Ag3AsS4 (Pmn21): calculated and measured properties

Volume. Calculations give 22.56 Å³/atom with rev-vdW-DF2, 21.93 Å³/atom with r2SCAN+D4, 21.66 Å³/atom with PET-OMat-S+D3(BJ) (machine-learned potential), 21.76 Å³/atom with PET-OMAD-S (machine-learned potential), 21.74 Å³/atom with PBEsol, 21.72 Å³/atom with PET-MAD-S 1.6+D3(BJ) (machine-learned potential), 21.8 Å³/atom with r2SCAN+rVV10, 20.47 Å³/atom with PET-OMAD-S+D3(BJ) (machine-learned potential), 22.62 Å³/atom with r2SCANh, 23.44 Å³/atom with MACE-MPA-0 (machine-learned potential), 22.58 Å³/atom with r2SCAN, 23.23 Å³/atom with PBE, 22.6 Å³/atom with r2SCANh+SOC and 23.05 Å³/atom with HSE06. Experiment gives 22.33 Å³/atom (diffraction).